First-principles data

Formula	Symmetry	System	Functional	Remark	Result	lab value
PdTe5	P2/m	(100) surface, 20.3 Å film	HSE	-	calculated band gap 0.0 eV	-
NiMoF6	R-3	neutral Mo-on-Ni antisite, 32-atom cell	GGA-PBEsol	-	net spin moment of the cell 0.000 μB	-
Y6PdBi2	No. 189	-	PET-MAD-S 1.6 (machine-learned potential)	-	volume 28 Å³/atom	-
Cs2CaClI3	No. 71	(010) face, 6.0 Å film	HSE	-	surface energy 0.1 J/m2	-
Sb4In2Se3S5Cl2	No. 1	-	GGA-PBEsol	doubtful	density 5.375 g/cm³; mean distance to the nearest neighbour 2.690 Å	-
InAlPSb	No. 26	neutral In vacancy, 32-atom cell	HSE	-	calculated gap between filled and empty levels 0.000 eV	-
Ti10NiSnSb4	No. 5	neutral Ni-on-Ti antisite (15-fold site), 32-atom cell	optPBE-vdW	-	density of states within about 0.4 eV of the Fermi level 1.058 states/eV per atom	-
Pu2Ni2In	P4/mbm	(100) surface, 10.6 Å film	r²SCAN	not the ground state	calculated band gap 0.0 eV	-
YIrSi3	No. 107	(100) face, 8.3 Å film	BLYP	-	density of states within about 0.2 eV of the Fermi level 0.409 states/eV per atom	-
TaNb4Ga3	No. 140	(101) face, 9.1 Å film	HSE	-	work function 4.1 eV	-
TaWMo3N5	P3m1	Nb substituting for W, 1 in 4	GGA-PBEsol	-	lattice constant a 2.872 Å; lattice constant c 14.17 Å; mean distance from the doped site to its 6 nearest neighbours 2.183 Å; change in volume per atom 0.240 %	-
double perovskite Ca2FeOsO6	P21/c	Ta substituting for Os, 1 in 4	HSE	doubtful	calculated widest gap near the Fermi level 2.296 eV; calculated gap between filled and empty levels 2.296 eV; net spin moment of the cell 11 μB; largest spin moment on one atom 4.182 μB	undoped Ca2FeOsO6 (P21/c): band gap 1.2 eV
Pb5SnS6	No. 10	(110) face, 10.8 Å film	r²SCAN	-	mean distance to the nearest neighbour 2.733 Å; distance between the film's outermost nuclei 9.522 Å; shortest distance between two atoms 2.595 Å	-
Ti7WSn2C4P2	No. 156	middle pair	PET-OMAD-S (machine-learned potential)	-	interaction energy of the pair (negative for attraction) 0.040 eV	-
CaIr2RhAl4	R-3m	-	LDA	-	density of states within about 0.2 eV of the Fermi level 0.244 states/eV per atom	-
W7Mo5	No. 12	(100) face, 20.0 Å film	GGA-PBEsol	-	density of states within about 0.2 eV of the Fermi level 0.690 states/eV per atom	-